a learned potential, on a structure that the potential relaxed and DFT didn't gives Ta3PbC2 (space group R3m) a V_MLIP (MLIP-relaxed geometry, not DFT-relaxed) of 14.19 Å³/atom, a ΔEf with both energy and relaxation from an ML potential instead of DFT of -0.416 eV atom⁻¹ and an energy relative to competing phases from a machine-learning potential, on a geometry optimized with the potential but not with DFT of 200 meV atom⁻¹.

a learned potential, on a structure that the potential relaxed and DFT didn't predicts that VWN3 (space group P63mc) has a V_MLIP (MLIP-relaxed geometry, not DFT-relaxed) of 10.49 Å³/atom, a ΔEf with both energy and relaxation from an ML potential instead of DFT of -0.161 eV atom⁻¹ and an energy relative to competing phases from a machine-learning potential, on a geometry optimized with the potential but not with DFT of 510 meV atom⁻¹.

a learned potential, on a structure that the potential relaxed and DFT didn't gives Ca2MgZn4ON4 (space group R3m) a V_MLIP (MLIP-relaxed geometry, not DFT-relaxed) of 11.91 Å³/atom, a ΔEf with both energy and relaxation from an ML potential instead of DFT of -0.876 eV atom⁻¹ and an energy relative to competing phases from a machine-learning potential, on a geometry optimized with the potential but not with DFT of 66 meV atom⁻¹.

a learned potential, on a structure that the potential relaxed and DFT didn't gives aluminium arsenate (space group P2/c) a V_MLIP (MLIP-relaxed geometry, not DFT-relaxed) of 8.64 Å³/atom, a ΔEf with both energy and relaxation from an ML potential instead of DFT of -2.316 eV atom⁻¹ and an energy relative to competing phases from a machine-learning potential, on a geometry optimized with the potential but not with DFT of 23 meV atom⁻¹. When AlAsO4 (P3121) is measured, the volume is 13.61 Å³/atom (173 K, diffraction) and the formation enthalpy is -1431.1 kJ/mol (298.15 K).

a learned potential, on a structure that the potential relaxed and DFT didn't predicts that B5CN4 (space group Pmma) has a V_MLIP (MLIP-relaxed geometry, not DFT-relaxed) of 6.00 Å³/atom, a ΔEf with both energy and relaxation from an ML potential instead of DFT of -1.000 eV atom⁻¹ and an energy relative to competing phases from a machine-learning potential, on a geometry optimized with the potential but not with DFT of 82 meV atom⁻¹.

a learned potential, on a structure that the potential relaxed and DFT didn't predicts that Ni3TaTe2 (space group Pnma) has a V_MLIP (MLIP-relaxed geometry, not DFT-relaxed) of 16.30 Å³/atom, a ΔEf with both energy and relaxation from an ML potential instead of DFT of -0.187 eV atom⁻¹ and an energy relative to competing phases from a machine-learning potential, on a geometry optimized with the potential but not with DFT of 181 meV atom⁻¹.

a learned potential, on a structure that the potential relaxed and DFT didn't predicts that Ge2B2As4O13 (space group Pba2) has a V_MLIP (MLIP-relaxed geometry, not DFT-relaxed) of 15.73 Å³/atom, a ΔEf with both energy and relaxation from an ML potential instead of DFT of -1.804 eV atom⁻¹ and an energy relative to competing phases from a machine-learning potential, on a geometry optimized with the potential but not with DFT of 67 meV atom⁻¹.

a learned potential, on a structure that the potential relaxed and DFT didn't gives Ho2BeAl2B7 (space group Amm2) a V_MLIP (MLIP-relaxed geometry, not DFT-relaxed) of 10.30 Å³/atom, a ΔEf with both energy and relaxation from an ML potential instead of DFT of -0.411 eV atom⁻¹ and an energy relative to competing phases from a machine-learning potential, on a geometry optimized with the potential but not with DFT of 94 meV atom⁻¹.

a learned potential, on a structure that the potential relaxed and DFT didn't gives AgRh2Ir3Sb4Se8 (space group P-3) a V_MLIP (MLIP-relaxed geometry, not DFT-relaxed) of 19.67 Å³/atom, a ΔEf with both energy and relaxation from an ML potential instead of DFT of -0.465 eV atom⁻¹ and an energy relative to competing phases from a machine-learning potential, on a geometry optimized with the potential but not with DFT of 51 meV atom⁻¹.

a learned potential, on a structure that the potential relaxed and DFT didn't gives Li2PdAg2 (space group P63/mmc) a V_MLIP (MLIP-relaxed geometry, not DFT-relaxed) of 15.07 Å³/atom, a ΔEf with both energy and relaxation from an ML potential instead of DFT of -0.195 eV atom⁻¹ and an energy relative to competing phases from a machine-learning potential, on a geometry optimized with the potential but not with DFT of 43 meV atom⁻¹.

a learned potential, on a structure that the potential relaxed and DFT didn't predicts that silver ditungstate (space group Ima2) has a V_MLIP (MLIP-relaxed geometry, not DFT-relaxed) of 12.42 Å³/atom, a ΔEf with both energy and relaxation from an ML potential instead of DFT of -1.496 eV atom⁻¹ and an energy relative to competing phases from a machine-learning potential, on a geometry optimized with the potential but not with DFT of 181 meV atom⁻¹. When Ag2W2O7 (P-1) is measured, the volume is 13.88 Å³/atom (diffraction).

a learned potential, on a structure that the potential relaxed and DFT didn't gives Tl2CuZnScTe4 (space group R3m) a V_MLIP (MLIP-relaxed geometry, not DFT-relaxed) of 28.47 Å³/atom, a ΔEf with both energy and relaxation from an ML potential instead of DFT of -0.614 eV atom⁻¹ and an energy relative to competing phases from a machine-learning potential, on a geometry optimized with the potential but not with DFT of 38 meV atom⁻¹.